Calculated properties

| Compound | Symmetry | System | Method | Calculated smallest direct gap [eV] | observed |
|---|---|---|---|---|---|
| rock-salt CsBr | Fm-3m | - | DFT-LDA | 4.370 | CsBr (Pm-3m): band gap 7.3 eV |
| Ge2 Si1 | I4₁/amd | ε_biax = +3% in the (001) plane, all other strains zero | HSE06@PBE | 0.708 | - |
| beta-silicon carbide | - | biaxial ε∥ = +1%, (110) plane | HSE06@PBE | 5.611 | unstrained SiC (cubic, F-43m): smallest direct gap 6.0 eV (300 K) |
| HfSiC2 | R3m | +1% biaxial strain in the (0001) plane, other dimensions held | GLLB-SC | 2.503 | - |
| wurtzite aluminum nitride | P6₃mc | biaxial ε∥ = +1%, (101̄0) plane | HSE06+D3(BJ) | 5.449 | unstrained AlN (wurtzite, P63mc): band gap 6.2 eV (298 K) |
| La1 O2 Rb1 | R3̄m | external pressure of 7.5 GPa | mBJ | 4.830 | - |
| zinc silicon nitride (ZnSiN₂) | P3m1 | biaxial ε∥ = +2%, (0001) plane | PBE+D3(BJ) | 0.760 | - |
| NaCl-type strontium sulfide | - | under +1.5% shear between [001] and [110] | GW (G0W0@PBE) | 4.365 | unstrained SrS (NaCl type, Fm-3m): smallest direct gap 4.83 eV (single crystal, 2 K, direct gap at X point) |
| GaAlN2 | R3m | - | GGA-PBEsol | 2.669 | - |
| potassium tetrabromopalladate(II) (K₂PdBr₄) | P4/mmm | - | rev-vdW-DF2 | 0.935 | optical gap 1.82 eV (single crystal, 8 K, optical absorption) |
| lithium cyanamide (Li₂CN₂) | I4/mmm | under +1.8% shear between [100] and [001] | HSE06@PBE | 4.833 | - |
| rutile magnesium fluoride | - | - | GW (G0W0@LDA) | 11.69 | band gap 12.4 eV (reflectance) |